First-principles data

compound; symmetry; system; experiment; functional; remark; calculated smallest direct gap [eV]
Ti3SiO8; No. 12; ε_biax = +1.6% in the (001) plane, all other strains zero; -; DFT (PBE); -; 1.399
WMoSe4; P-6m2; -0.8% biaxial strain in the (0001) plane; unstrained WMoSe4 (alloy, P63/mmc): smallest direct gap 1.6 eV (80 K, reflectance); GW (G0W0@LDA); -; 1.768
ilmenite silver antimonate; No. 148; -; AgSbO3 (Fd-3m): band gap 2.3 eV (powder, spectroscopic ellipsometry); B3LYP; -; 2.074
BaCO3; R32; -; -; HSE06@PBE; -; 6.056
GaAl4BN6; No. 8; at p = 9 GPa; -; PBE+D3; -; 3.705
goethite (HFeO2); Pnma; +2% biaxial strain in the (010) plane; -; PBEsol+U; -; 1.869
Sn3GeO8; I-42m; +2.4% biaxial strain in the (001) plane; -; HSE03; -; 2.147
PbCdS2; No. 166; at the lattice parameters of PbCdSe2; -; DFT-LDA; -; 0.909
2H-CuInO2; P63/mmc; -; -; WC; -; 0.600
Cu2GaAlO4; P-3m1; +1% uniaxial strain along [11-20], other dimensions held; -; PBE0; -; 4.648
Cu2InScO4; No. 164; -; -; DFT (PBEsol); -; 1.115
Zn2SeS; P3m1; +2% uniaxial strain along [11-20], other dimensions held; -; HSE06 hybrid DFT; -; 2.612
LuNbP2I2; No. 6; -; -; GW (G0W0@PBE); doubtful; 1.741
lutetium fluoride (LuF3); No. 164; uniaxial [0001] strain of -3.6%; -; GW (G0W0@PBE); doubtful; 7.248
Cu2InGaO4; No. 164; uniaxial [0001] strain of +1%; -; DFT (PBEsol); -; 0.923
Ag3Cu5O4; Cm; -1.5% biaxial strain in the (001) plane; -; vdW-DF-cx; -; 0.324
BaCaHfTiO6; No. 82; at p = 7.5 GPa; -; DFT-LDA; -; 2.880
Cs2Pb2Cl3Br3; No. 115; +3% (001) biaxial strain; unstrained CsPbBr1.5Cl1.5 (alloy, Pnma): band gap 2.72 eV; HSE06 hybrid DFT; -; 2.806
Ba3ZrSn2O9; P4/mmm; at 2 GPa; -; HSE06@PBE; -; 3.603
titanium dioxide (TiO2); No. 137; at the lattice parameters of ZrO2; unstrained TiO2 (anatase, I41/amd): smallest direct gap 3.5 eV; DFT (PBE); -; 1.968
K3ClI2; No. 164; -1.2% (11-20) biaxial strain; -; PBE0; -; 5.540
Al3GaSb4; P-43m; -1% biaxial strain in the (001) plane; -; mBJ; -; 1.252
CaMnAsBi; No. 139; +1.5% (001) biaxial strain; -; HSE03; doubtful: the step to a band edge, which was taken from another method's bands, may not hold here; 0.338
indium phosphide (InP); -; +1.2% (110) biaxial strain; unstrained InP (sphalerite, F-43m): band gap 1.3 eV; GW (G0W0@PBE); -; 0.760
cubic perovskite BTO; -; -; band gap 3.41 eV (thermal gap from high-temperature equilibrium conductivity (above 600 C), conductivity minimum vs PO2); HSE06 hybrid DFT; -; 3.225
MgZnO2; R-3m; -1.2% uniaxial strain along [0001]; MgZnO2 (alloy, P63mc): band gap 4.5 eV (film); GW (G0W0@PBE); -; 4.657
SnGe3O8; Immm; -0.8% uniaxial strain along [010]; -; HSE06@PBE; -; 3.057
δ-HAlO2; No. 31; -; -; WC; -; 6.062
ordered Sc2Se1.5Te1.5; No. 5; +3.6% [010]/[001] shear strain; -; WC; -; 0.725
Be3ZnO4; No. 121; +1.5% (001) biaxial strain; -; GW (G0W0@PBE); -; 6.771
Ruddlesden-Popper Sr2HfO4; -; +1.6% (100) biaxial strain; -; DFT (PBEsol); -; 3.740
WS2; -; sheet; -; HSE06@PBE; -; 2.323